Computed values

triclinic Ag₂CuHgAs₂S₆ (#1) by DFT (PBEsol) => heat of formation -0.13 eV per atom
trigonal GeV₄C₄Sn (#156) by AM05 (remark: doubtful: it includes the strain energy of another functional's geometry) => heat of formation 0.28 eV per atom
Ca3SnSe4 (Pmmm) by SCAN => heat of formation -1.78 eV per atom
WS3 (P4/nmm) by DFT (r2SCAN) (remark: doubtful: it includes the strain energy of another functional's geometry) => heat of formation -0.11 eV per atom
trigonal GeSi₃ (#156) by PET-OMat-S (machine-learned potential) => heat of formation 0.02 eV per atom
rhombohedral AlB₃N₂Sb₂ (#160) by DFT (PBEsol) => heat of formation 0.21 eV per atom
Fe7Co (P2/m) by DFT (PBE) => heat of formation -0.01 eV per atom
orthorhombic magnesium metasilicate (MgSiO₃) (#72) by DFT (PBE) => heat of formation -2.76 eV per atom [experiment: MgSiO3 (enstatite (orthorhombic), Pbca): formation enthalpy -1545.6 kJ/mol (298.15 K)]
Pd3PtGe2Si2 (Pm) by DFT (r2SCAN) (remark: doubtful: it includes the strain energy of another functional's geometry) => heat of formation -0.50 eV per atom
In2AsSb (P3m1) by DFT (LDA) => heat of formation -0.13 eV per atom
rhombohedral ScLaBiAlO₆ (#146) by BLYP (remark: doubtful: it includes the strain energy of another functional's geometry) => heat of formation -2.88 eV per atom
orthorhombic lithium metagermanate (Li₂GeO₃) (#36) by MACE-MPA-0 (machine-learned potential) => heat of formation -2.11 eV per atom
trigonal Mo₂SSeTe₂ (#156) by DFT (LDA) (remark: doubtful: it includes the strain energy of another functional's geometry) => heat of formation -0.55 eV per atom
rutile germanium oxide (#136) by DFT (r2SCAN) (remark: doubtful: it includes the strain energy of another functional's geometry) => heat of formation -1.85 eV per atom [experiment: formation enthalpy -580.1 kJ/mol (298.15 K)]
hexagonal K₃Cl₂Br (#187) by PBE+D3(BJ) => heat of formation -2.16 eV per atom
rhombohedral Pb₃Si (#160) by TPSS => heat of formation 0.50 eV per atom
rhombohedral MoSn₃S₈ (#166) by DFT (PBEsol) (remark: doubtful: it includes the strain energy of another functional's geometry) => heat of formation -0.41 eV per atom
tetragonal Ca₂HfPbO₆ (#123) by TPSS => heat of formation -2.41 eV per atom
monoclinic CoPd₃Ge₂Si₂ (#6) by DFT (PBEsol) (remark: doubtful: it includes the strain energy of another functional's geometry) => heat of formation -0.50 eV per atom
monoclinic Fe₆BP (#5) by DFT (PBE) => heat of formation -0.28 eV per atom
orthorhombic Sc₂ZrHfO₇ (#36) by SevenNet-0+D3(BJ) (machine-learned potential) => heat of formation -3.33 eV per atom
Nb3CN2 (P-3m1) by RPBE (remark: doubtful: it includes the strain energy of another functional's geometry) => heat of formation -0.74 eV per atom
monoclinic InGaAlAs₃ (#8) by WC (remark: doubtful: it includes the strain energy of another functional's geometry) => heat of formation -0.31 eV per atom
cubic Cs₂YAuCl₆ (#225) by SevenNet-0 (machine-learned potential) => heat of formation -1.81 eV per atom
K2YAuCl6 (Fm-3m) by PW91 => heat of formation -1.71 eV per atom
cubic W₂Ni (#225) by r2SCAN+rVV10 => heat of formation 0.87 eV per atom
tetragonal Ta₃Cr₃N₄ (#99) by PET-OMat-S (machine-learned potential) => heat of formation -0.75 eV per atom
rhombohedral MgGePBi (#160) by DFT (PBE) => heat of formation -0.01 eV per atom
trigonal LuInGa₂O₆ (#164) by DFT (r2SCAN) => heat of formation -2.47 eV per atom
orthorhombic Al₃B₃N₅P (#38) by LAK (remark: doubtful: it includes the strain energy of another functional's geometry) => heat of formation -0.62 eV per atom
orthorhombic KGaOSe (#25) by DFT (PBEsol) => heat of formation -1.15 eV per atom
Na2Cr2SnO6 (C2/m) by PBE+U => heat of formation -2.21 eV per atom